Calculations on HfSi₃C₄ (space group P3m1) with LDA yield an average volume per atom of 11.5 Å³ per atom.
With vdW-DF, we obtain for Li₂InGaO₄ (space group C2/m) a conduction-band effective mass of 0.37 m_e.
With GGA-PBEsol, we obtain for Mn3Ge (space group P63/mmc) a magnetic moment of 1.15 Bohr magnetons per atom. When Mn3Ge (D0_22, I4/mmm) is measured, the saturation moment per atom is 0.23 μB (298 K, composition Mn3.4Ge).
Calculations on MoZrN₂ (space group P6̄m2) with PET-OMAD-S (machine-learned potential) (remark: without LO-TO splitting) yield a highest-frequency Γ mode without LO–TO splitting of 594 cm-1.
Calculations on wurtzite MgO (space group P63mc) (on the lattice of ZnO) with GGA-PBEsol yield a polycrystalline shear modulus in the Voigt-Reuss-Hill approximation of 49.02 GPa, a Young's modulus (Voigt–Reuss–Hill average) of 130.0 GPa, an elastic modulus C11 of 198.9 GPa, an elastic modulus C12 of 102.4 GPa and an elastic modulus C13 of 86.41 GPa. Experiment gives MgO (Fm-3m) a Young's modulus of 310 GPa (at room temperature, on a single crystal). Experiment gives unstrained MgO (Fm-3m) a shear modulus of 131 GPa.
Calculations on Sc₂AlGaN₄ (space group P3m1) (-2.4% uniaxial deformation along [11̄00]) with GGA-PBEsol yield a total energy per atom referenced to zero strain of 3.957 meV/atom and a uniaxial stress σ (positive in tension) of -4.176 GPa.
With PET-OMat-S (machine-learned potential), we obtain for Co₂GeS₂Se (space group P2₁) (-2.4% isotropic strain within the (010) plane) a total energy per atom referenced to zero strain of 18.27 meV/atom and a mean in-plane stress σ∥ (positive = tensile) of -8.770 GPa.
With PET-OMat-S (machine-learned potential), we obtain for PdIrSi (space group P-62m) a polycrystalline shear modulus in the Voigt-Reuss-Hill approximation of 49.25 GPa, a Young's modulus (Voigt–Reuss–Hill average) of 137.1 GPa, an elastic modulus C11 of 285.3 GPa, an elastic modulus C12 of 236.3 GPa, an elastic modulus C13 of 163.4 GPa and an elastic modulus C33 of 241.4 GPa.
With PBE+D3, we obtain for α-LiAlO2 (space group R-3m) (at 6 GPa) a directional harmonic mean hole mass ⟨1/mh*⟩⁻¹ of 1.696 m_e.
Calculations on AlN (aluminium nitride) with HSEsol yield a calculated minimum direct band gap of 5.336 eV. Experiment gives it a band gap of 5.9 eV.
With revPBE, we obtain for EuSi₂ (europium disilicide) (space group I4₁/amd) a maximum spin magnetic moment on a single atom of 6.636 μB.
Calculations on WMoO₆ (space group P2₁) (-3% uniaxial deformation along [010]) with PBE0@PBE yield a calculated bandgap energy of 3.66 eV.
With TASK, we obtain for antiperovskite Na₃OCl (+2% isotropic strain within the (111) plane) a directional harmonic mean hole mass ⟨1/mh*⟩⁻¹ of 3.000 m_e.
With GGA-PBE, we obtain for 24R-SiC (space group R3m) (+1.5% uniaxial strain along [11-20], other dimensions held) a conduction-band effective mass of 0.44 m_e. In experiments on unstrained SiC (alpha, wurtzite, P63mc), the electron mass is 0.6 m_e (300 K).
Calculations on Pb₂AlTaO₆ (space group P4/mmm) (-1% isotropic strain within the (001) plane) with GGA-PBE yield a lattice strain perpendicular to the (001) planes of 0.872 %.
With rev-vdW-DF2, we obtain for TiMoSe₄ (space group P3̄m1) an average volume per atom of 20.7 Å³ per atom.